Calculated properties

- rhombohedral Bi2CaO6Sn [R3]: HSE theoretical E_gap 4.33 eV
- 3R-silver aluminum oxide, at 6 GPa: r²SCAN unit-cell edge length a 2.844 Å, cell length c 18.24 Å, density ρ 6.505 g cm⁻³, avg. NN distance rNN 1.946 Å, shortest Ag–neighbor distance in the first coordination shell 2.087 Å, first-shell Ag bond distance (max.) 2.087 Å; vs measured: AgAlO2 (3-layer polytype, R-3m) at ambient pressure: a = 2.887, c = 18.316 Å (powder XRD)
- L12 Fe3Ge, -0.8% biaxial strain in the (001) plane: GGA-PBEsol density of states within about 0.2 eV of the Fermi energy 0.769 states/eV per atom, Fermi velocity averaged over the Fermi surface 2.374 10⁵ m/s, DOS spin polarization near EF -63.53 %, maximum site-projected spin moment 2.161 μB, ΔE vs. the undeformed cell 0.814 meV atom⁻¹, mean biaxial stress (tension positive) -1.511 GPa; vs measured: unstrained Fe3Ge (Pm-3m): ordered moment 2.2 μB (for Fe, by magnetisation measurements)
- Pb3Mg2S5 [R-3m]: GGA-PBEsol (remark: without LO-TO splitting) highest Γ-point phonon frequency 315 1/cm
- monoclinic Ge2MoSi2Ta [C2/m]: r²SCAN atomic volume 14.7 A^3/atom
- BaNi2P2 [I4/mmm], +2.4% biaxial strain in the (001) plane: PBEsol+SOC density of states within about 0.2 eV of the Fermi energy 0.709 states/eV per atom
- rhombohedral ordered HgS0.25Te0.75 [R3m]: PET-OMat-S (machine-learned potential) second-order elastic constant C44 12.42 GPa, Poisson's ratio (Voigt–Reuss–Hill average) 0.330, isotropic aggregate VP 2.700 km s⁻¹, transverse sound velocity vt of the polycrystalline aggregate 1.361 km s⁻¹, Debye temperature (elastic) 139.7 K
- tetragonal Co2NbSi2 [I4/mmm], +1.6% biaxial strain in the (100) plane: mBEEF density of states within about 0.2 eV of the Fermi energy 0.434 states/eV per atom, ΔE vs. the undeformed cell 7.306 meV atom⁻¹, mean biaxial stress (tension positive) 6.184 GPa
- Fe2CoPb [F-43m]: BEEF-vdW Debye temperature (elastic) 258.0 K
- monoclinic BrGaSe [P2_1/m], on the lattice of GaSeCl: LDA wavenumber of the lowest-lying optical phonon at the Brillouin zone centre (negative if imaginary) 37.50 1/cm
- monoclinic Al2Bi3Ga2Sb [C2]: GGA-PBEsol G_VRH 23.44 GPa, VRH Young's modulus 59.87 GPa, Γ-point frequency of the computational cell's topmost phonon branch 293.3 1/cm, excess enthalpy over a mechanical mixture of I-42d GaAlBi2 and I-42d GaAlSb2 3.190 meV atom⁻¹, Poisson's ratio (Voigt–Reuss–Hill average) 0.277, isotropic aggregate VP 3.476 km s⁻¹
- monoclinic zirconium(IV) sulfide [C2/m]: GGA-PBEsol atomic volume 22.1 A^3/atom
- orthorhombic In2Rh [Cmc2_1], -1.5% uniaxial strain along [001]: r²SCAN (remark: without LO-TO splitting) highest Γ-point phonon frequency 225 1/cm
- rhombohedral Pb7S5Se2 [R-3m]: HSE (remark: doubtful) conduction-band effective mass 0.16 mₑ
- rhombohedral ordered Rb2Se0.5Te0.5 [R-3m], -2.4% biaxial strain in the (11-20) plane: r²SCAN (remark: without LO-TO splitting) highest Γ-point phonon frequency 112 1/cm
- orthorhombic Au3Cu3Hf3Ti2Zr [Cmm2], +2.4% uniaxial strain along [001], other dimensions held: r²SCAN wavenumber of the lowest-lying optical phonon at the Brillouin zone centre (negative if imaginary) 54.71 1/cm
- tetragonal HfNi3Zn4 [I4/mmm]: GGA-PBEsol bulk modulus K 141 GPa
- tetragonal Ni2Si2Zr [I4/mmm], +0.75% uniaxial strain along [001]: r²SCAN intrinsic resistivity at 300 K 12.5 μΩ cm
- tetragonal AsGaInSb [P4mm], +1.5% biaxial strain in the (001) plane: r²SCAN+SOC density of states within about 0.2 eV of the Fermi energy 0.348 states/eV per atom, Fermi velocity averaged over the Fermi surface 8.221 10⁵ m/s, ΔE vs. the undeformed cell 3.572 meV atom⁻¹, mean biaxial stress (tension positive) 1.473 GPa
- β-Cl3NY2: GGA-PBEsol formation energy -2.24 eV/atom
- cubic O6Sr2VW [Fm-3m]: r²SCAN (remark: not the ground state; doubtful) formation energy -2.91 eV/atom
- tetragonal I2K2LiORb [I4mm]: rSCAN conduction-band effective mass 0.39 mₑ
- orthorhombic cesium tin tribromide: GGA-PBEsol atomic volume 35.8 A^3/atom
- monoclinic Al2O7Si2 [C2/m]: AM05 formation energy -2.86 eV/atom; vs measured: Al2O7Si2 (metakaolinite): formation enthalpy -792.7 kcal/mol, or -3.125 eV/atom (298 K)
- orthorhombic CoLaY [Immm]: AM05 formation energy -0.11 eV/atom
- monoclinic As4Ba4InTl3 [Cm]: PET-OMat-S (machine-learned potential) wavenumber of the lowest-lying optical phonon at the Brillouin zone centre (negative if imaginary) 39.43 1/cm
- ZnPt2Si2 [C2/m], on the lattice of MgPt2Si2: SOGGA11 theoretical E_gap 0.00 eV
- tetragonal ordered AgIn0.5Ga0.5 [P4/mmm]: r²SCAN+rVV10 atomic volume 18.4 A^3/atom
- tetragonal magnesium germanium nitride [I-42d], -3.6% biaxial strain in the (110) plane, other dimensions held: HSE theoretical smallest direct gap 4.508 eV; vs measured: MgGeN2 (Pna21): band gap 4.28 eV (film, optical transmittance)
- tetragonal Cu4Sn [I4/m]: LDA density of states within about 0.2 eV of the Fermi energy 0.260 states/eV per atom
- wurtz-stannite Cu2MgS4Si, +1.5% biaxial strain in the (001) plane: GGA-PBEsol atomic volume 18.6 A^3/atom; vs measured: unstrained Cu2MgS4Si (Pmn21): volume 18.83 Å³/atom (293 K, diffraction)
- AgNCO [Cmcm]: r²SCAN+D3(BJ) (remark: without LO-TO splitting) highest Γ-point phonon frequency 2182 1/cm